DFT results

At the r2SCAN+rVV10 level, ScRuH3 (Pm-3m) shows an E_form of -0.43 eV/atom. According to r²SCAN, Pa15SbN16 (Im-3m) has a volume per atom of 15.3 A^3/atom. At the HSEsol level, Ca7Sc16SnSe32 (C2/m) shows an E_form of -1.98 eV/atom. According to r²SCAN, Nb5Ta7 (Cmmm) has a density of 13.30 g/cm3, an E_hull (compound itself excluded from the hull) of 5 meV/atom, an atomisation energy per atom of 7.28 eV/atom and a density of states at the Fermi energy of 1.33 per eV per atom. At the the study of doping limits (r2SCAN, against HSE06's band edges) level, ordered CuIn0.5Ga0.5Te2 (I-4) shows an n-type dopability limit below the conduction-band minimum (CBM) of 0.43 eV, a p-type pinning level E_pin − E_VBM of -0.30 eV and a lower of the two doping limits, each measured into the gap from its band edge of -0.30 eV. According to a hydrogen-like model (on r2SCAN's band mass), a sodium interstitial in ordered ZnSe0.25S0.75 (R3m) (remark: a hydrogen-like estimate) has a donor level below the CBM of 0.03 eV and a depth ΔE of the deepest defect level from the closer of E_c and E_v of 0.03 eV. According to HSE06, WO2F2 (Pmc2_1) has a calculated electronic band gap of 3.83 eV. Experimentally, HfPbO3 (perovskite, Pbam) has a band gap of 3.4 eV (optical measurement). At the HSE06 level, cubic HfPbO3 shows a calculated lowest direct bandgap of 3.50 eV. According to r²SCAN, Ga2Ca3Ge4O14 (C2) has a rigidity modulus of 43 GPa and a Young's modulus of elasticity of 115 GPa. According to HSE06, Ca4As2S (I-42d) has a calculated lowest direct bandgap of 2.39 eV and a calculated band gap with SOC of 2.31 eV. At the r²SCAN level, GaCr2C MAX phase (P6_3/mmc) (spin-restricted) shows a volume per atom of 10.9 A^3/atom. In experiments on Ga2SrGe2O8 (P21/c), the volume is 14.67 Å³/atom (diffraction). According to RPBE, Ga2SrGe2O8 (C2/c) (compare: structure) has a GGA-RPBE atomic volume of 16.15 A^3/atom and a RPBE formation energy of -1.861 eV/atom. According to r2SCAN+U, BaY7Mo8F48 (R-3) has a density of 3.68 g/cm3, an E_hull (compound itself excluded from the hull) of 76 meV/atom and a density of states at the Fermi energy of 0.18 per eV per atom. According to BEEF-vdW, on RPBE's structures, the (100) surface of Ti8CO4 (P-4m2) has a ΔE_ads of H* (DFT, BEEF-vdW) of -0.80 eV. According to HSE06, ZnGaAlTe4 (I-4) has a bulk modulus K at the HSE06 level of 32 GPa, a HSE06 shear modulus G of 21 GPa and an elastic modulus E at the HSE06 level of 52 GPa. According to r²SCAN, Ni2CaP2 (I4/mmm) has a density of 5.17 g/cm3, an E_hull (compound itself excluded from the hull) of -43 meV/atom, an atomisation energy per atom of 4.56 eV/atom and a density of states at the Fermi energy of 0.41 per eV per atom. According to r²SCAN, NiNd2BaO5 (Immm) has a density of 7.03 g/cm3 and an E_hull (compound itself excluded from the hull) of -4 meV/atom. According to r²SCAN, an isolated Se solute atom in Nb3N (Pnma) has a ΔH_sol(Se on N site) of 1.34 eV, a solution energy of Se on the N site at saturation of 3.20 eV and a volume change per Se atom substituting for N of 15.2 Å3. At the r2SCAN+rVV10 level, Ca2SeCl2 (P-3m1) shows a calculated electronic band gap of 3.67 eV. According to a fit to the RPA's screening (on r2SCAN's bands), TaCuNa2Se4 (P-42m) has an inverse screening length of 1.05 Å⁻¹. At the the study of doping limits (r2SCAN, against HSE06's band edges) level, SnZnCuAgTe4 (I-4) shows an n-type dopability limit below the conduction-band minimum (CBM) of 0.105 eV and a p-type pinning level E_pin − E_VBM of -0.03 eV. At the HSE06 level, Ag2CdGeTe4 (I-4) shows a calculated lowest direct bandgap of 0.79 eV. According to r2SCAN+U, Li16Mn7NbTe8O48 (P1) has a maximum local magnetic moment of 3.28 μ_B, a magnetic polarization J of 0.33 T and a min(E_non-FM) − E_FM of 2 meV per magnetic atom. According to r2SCAN+rVV10, a (10-10) slab of D019 Ir3W has a vacuum work function of 5.26 eV.